As measured, MnPdSb (F-43m) has an ordered moment of 3.95 μB (for Mn, XMCD sum rules).
Q: What does WC+SOC give for half-Heusler MnPdSb in F-43m?
A: The electronic DOS in a window of about ±0.2 eV centered on the Fermi energy is 0.268 states/eV per atom, the average vF is 7.973 10⁵ m/s and the largest atomic spin magnetic moment is 3.847 μB.

Q: What does GGA-PBEsol give for HfAl in P4/mmm?
A: The electronic DOS in a window of about ±0.2 eV centered on the Fermi energy is 0.722 states/eV per atom, the average vF is 5.205 10⁵ m/s, the G_Hill is 65.76 GPa, the Young's modulus (Voigt–Reuss–Hill average) is 166.4 GPa, the elastic constant C11 is 194.1 GPa and the elastic constant C12 is 80.12 GPa.

Task: estimate the PBE+D3(BJ) result for TiS2 in P-3m1.
Answer: electronic DOS in a window of about ±0.2 eV centered on the Fermi energy 0.179 states/eV per atom and average vF 3.312 10⁵ m/s

Task: estimate the r²SCAN result for CoRu2 in Fm-3m.
Answer: electronic DOS in a window of about ±0.2 eV centered on the Fermi energy 1.177 states/eV per atom, average vF 3.496 10⁵ m/s, spin polarisation of the electronic states near the Fermi level -9.46 % and largest atomic spin magnetic moment 1.396 μB

Task: estimate the GGA-PBE result for HfWN2 in P-6m2.
Answer: electronic DOS in a window of about ±0.2 eV centered on the Fermi energy 0.290 states/eV per atom, average vF 2.657 10⁵ m/s, G_Hill 153.3 GPa, Young's modulus (Voigt–Reuss–Hill average) 391.6 GPa, elastic constant C11 542.7 GPa and elastic constant C12 194.8 GPa

Task: estimate the DFT-LDA result for MgPbBi2 in P4/mmm (+2.4% biaxial strain in the (001) plane).
Answer: electronic DOS in a window of about ±0.2 eV centered on the Fermi energy 0.472 states/eV per atom and mean biaxial stress (tension positive) 0.940 GPa

Q: What does WC give for HfZrN2 in P-6m2?
A: The electronic DOS in a window of about ±0.2 eV centered on the Fermi energy is 0.263 states/eV per atom.

Q: What does DFT-LDA give for NiAs-type MoN?
A: The electronic DOS in a window of about ±0.2 eV centered on the Fermi energy is 0.792 states/eV per atom and the average vF is 3.674 10⁵ m/s.